DFT results

Q: What does r²SCAN+U give for kosmochlor (CrNaSi2O6)?
A: The average volume per atom is 10.5 Å³ per atom.
Measurements on it find a volume of 10.47 Å³/atom (diffraction).

Q: What does r2SCAN give for V2Ca2O7 (P-1)?
A: The Froehlich coupling parameter of the electron polaron is 18.1, the Fröhlich coupling constant α for holes is 6.87 and the average ħω_LO is 61 meV.